Calculated properties

crystal; space group; system; functional; remark; result; experiment
SnTaS2Se2; P3m1; -; r2SCAN+D3(BJ); -; ΔEf -0.61 eV atom⁻¹; -
W2V3; Fmmm; on the lattice of Ta2V3; GGA-PBEsol; -; calculated electronic band gap 0.00 eV; -
hexagonal GaN; -; +2.4% axial strain in the [1-100] direction; r²SCAN; -; "strain energy 5.909 meV/atom; uniaxial stress σ (positive in tension) 7.147 GPa"; -
Hg4Se3Te; Pmm2; -; r²SCAN; -; "mass density 7.822 g/cm3; mean nearest-neighbour (NN) spacing 2.699 Å; lattice parameter a 4.443 Å; lattice constant b 8.892 Å; lattice constant c 6.271 Å; average distance from the Hg site to its 4 nearest neighbors 2.721 Å"; -
ordered CdS0.5Se0.5; I41/amd; +1.5% (001) biaxial strain; HISS; -; "calculated minimum vertical band gap 1.772 eV; strain energy 3.808 meV/atom; mean in-plane normal stress in the tension-positive convention 1.829 GPa"; -
AlAg2; I4/mmm; -; SevenNet-0 (machine-learned potential); -; lowest Γ-point phonon frequency excluding acoustic modes (imaginary reported as negative) 106.0 cm-1; -
stannite-type InMn2CuSe4; I-42m; -; HSE; without LO-TO splitting; maximum zone-center phonon frequency (no LO-TO splitting) 221 cm-1; -
3R-MoS2; R3m; +2% axial strain in the [0001] direction; r2SCAN+rVV10; -; V/N 18.3 Å3/atom; unstrained MoS2 (R3m): volume = 17.73 Å³/atom (diffraction)
TaScMg2O6; R3; -; MACE-MPA-0 (machine-learned potential); -; "VRH shear modulus G 86.81 GPa; VRH Young's modulus 220.0 GPa; elastic constant C11 283.6 GPa; elastic constant C12 109.3 GPa; elastic constant C13 94.40 GPa; elastic constant C33 256.1 GPa"; -
Sr2TeBr2; R-3m; +1.5% uniaxial strain along [0001]; rVV10; -; lowest Γ-point phonon frequency excluding acoustic modes (imaginary reported as negative) 53.62 cm-1; -
Ta2Ca2O7; Fd-3m; -; HSE; -; calculated minimum vertical band gap 3.789 eV; -
ordered ZnTe0.25S0.75; Pm; -; r2SCAN+rVV10; -; ΔEf -0.79 eV atom⁻¹; -
Sc2CdS4; P-42m; at the lattice parameters of CdAl2S4; N12; -; ε(0) 9.3; -
ordered Au4Sn0.5Si0.5; P-42m; -; r²SCAN; doubtful: the cell and its end members may not have kept one structure; mixing enthalpy with respect to I-42m Au4Si and I-42m Au4Sn 11.09 meV/atom; -
SnMg2SiN4; I-42m; at 8 GPa; r²SCAN; -; ε(0) 8.5; -
LiTlGeF6; P312; -; GGA-PBEsol; -; calculated minimum vertical band gap 4.845 eV; -
ReVZr2; R-3m; -; LDA (VWN); -; "density of states within about 0.4 eV of the Fermi energy 1.119 states/eV per atom; highest spin magnetic moment among all atomic sites 1.806 Bohr magnetons"; -
ordered Sn0.75Si0.25O2; R-3; -; r²SCAN; without LO-TO splitting; maximum zone-center phonon frequency (no LO-TO splitting) 732 cm-1; -
LaCdRbF6; P312; -; TM; -; calculated electronic band gap 5.03 eV; -
WNa3O3F3; R3; -; r2SCAN+D3(BJ)-ATM; doubtful; hole eff. mass (directional harmonic avg.) 8.854 m₀; -
Mo3S4SeTe; Cm; -; HSE06+D3(BJ); -; calculated electronic band gap 1.35 eV; -
InAlCd4Sr2Si2; C2; at 0.5 GPa; GGA-PBEsol; without LO-TO splitting; maximum zone-center phonon frequency (no LO-TO splitting) 324 cm-1; -
C2N2; Pbca; -; r2SCAN+D3(BJ); -; V/N 16.3 Å3/atom; -
Mg2ZnO3; P4/nmm; +3% uniaxial strain along [100], other dimensions held; AM05; -; calculated electronic band gap 2.31 eV; -